Calculated properties

| Crystal | Space group | System | Theory | Remark | Calculated electronic band gap [eV] | experiment |
|---|---|---|---|---|---|---|
| ScIn2AlN4 | P-42m | on the lattice of ScGa2AlN4 | HSE03 | - | 2.81 | - |
| monoclinic Ge4S2SeTe | #8 | uniaxially strained by +3% along [001] | GW (G0W0 from PBE) | - | 0.33 | - |
| orthorhombic Li3VO4 (lithium orthovanadate) | #31 | - | r2SCANh | - | 5.19 | optical gap 3.87 eV (single crystal, UV-visible transmission edge) |
| Ta2O5 | P21/m | - | r2SCAN+rVV10 | doubtful: it relaxed to a cell whose proportions differ from the given one's by over 8% | 3.48 | Ta2O5 (Amm2): band gap 4.0 eV (powder, diffuse reflectance) |